{"compound": "Pb2OSe", "space_group": "P4/nmm", "method": "DFT (LDA)", "calculated energy gap [eV]": 0.87}
{"compound": "PbPtO₃", "space_group": "Cmcm, No. 63", "system": "on the lattice of BaPtO3", "method": "GLLB-SC", "m_e* [m0]": 0.84}
{"compound": "CoNiV₂Sb₄", "space_group": "P-3m1, No. 164", "method": "PBEsol+DMFT", "maximum dynamically screened moment of a d shell in the paramagnetic state [μB]": 0.684, "largest equal-time local magnetic moment of any d shell [μB]": 2.117, "mass enhancement m*/m": 1.532}
{"compound": "CsRuO₃", "space_group": "R-3m, No. 166", "method": "DFT-r2SCAN", "ΔE_f [eV per atom]": -1.35}
{"compound": "alpha-tetrathiafulvalene (C6H4S4)", "space_group": "P21/c", "system": "+1.5% biaxial strain in the (001) plane", "lab value": "C6H4S4 (P21/c): a = 7.352, b = 4.018, c = 13.901 Å (single crystal, 290 K, single-crystal X-ray diffraction, on the paper's own axes)", "method": "r2SCAN+D3(BJ)", "a-axis lattice constant [Å]": 7.366, "b-axis length [Å]": 3.953, "c [Å]": 13.54, "calculated density [g/cc]": 1.754, "average nearest-neighbor distance [Å]": 1.307, "minimum first-shell coordination distance d_min of H [Å]": 1.080}
{"compound": "YCrPd6", "space_group": "P4/mmm", "method": "DFT-PBEsol", "remark": "not the ground state", "single-crystal elastic constant C44 [GPa]": 87.03, "Voigt-Reuss-Hill Poisson ratio ν_VRH": 0.329, "polycrystalline longitudinal elastic wave velocity v_l [km s⁻¹]": 4.844, "polycrystalline shear wave velocity [km s⁻¹]": 2.446, "Θ_D (elastic) [K]": 327.8}
{"compound": "Ti2Pt2SiGe", "space_group": "P21/m", "system": "at 8 GPa", "method": "DFT-PBEsol", "remark": "doubtful: the average over energy may be far from the value at the Fermi level itself, and can even change the other way", "density of states N(E) averaged over approximately E_F ± 0.4 eV [states/eV per atom]": 0.411}
{"compound": "TaSn₃SSe₇", "space_group": "P3m1, No. 156", "method": "r2SCAN+D3(BJ)", "volume per atom [A^3/atom]": 24.8}
{"compound": "Mo₅W₄Al", "space_group": "P4/mmm, No. 123", "method": "EAM (force field)", "bulk modulus B_0 [GPa]": 240}
{"compound": "Mn₄PdNi", "space_group": "Amm2, No. 38", "method": "PBEsol+DMFT", "maximum dynamically screened moment of a d shell in the paramagnetic state [μB]": 0.994, "largest equal-time local magnetic moment of any d shell [μB]": 2.345, "mass enhancement m*/m": 1.850}
{"compound": "Ga₅AlP₂As₄", "space_group": "Pmm2, No. 25", "system": "+5.4% shear strain between [010] and [001]", "method": "GW (G0W0 from PBE)", "calculated minimum direct band gap [eV]": 1.629}
{"compound": "ZnIrF₆", "space_group": "P-31c, No. 163", "method": "SevenNet-0 (machine-learned potential)", "lowest optical phonon frequency at Γ (imaginary shown as negative) [cm⁻¹]": 57.18}
{"compound": "BaMgAgGa", "space_group": "R3m, No. 160", "system": "+3.6% uniaxial strain along [0001]", "method": "DFT (LDA)", "calculated energy gap [eV]": 0.00}
{"compound": "Ca₃Cd₂As₄", "space_group": "C2/m, No. 12", "method": "PET-OMat-S (machine-learned potential)", "ΔE_f [eV per atom]": -0.77}
{"compound": "La5Lu3Sb8", "space_group": "R-3m", "method": "DFT-HSE06", "calculated energy gap [eV]": 0.00}
{"compound": "cubic CaSiO3 perovskite", "space_group": "Pm-3m", "system": "at 6 GPa", "lab value": "CaSiO3 (P-1) at ambient pressure: volume 12.56 Å³/atom (diffraction)", "method": "DFT-PBEsol", "volume per atom [A^3/atom]": 8.9}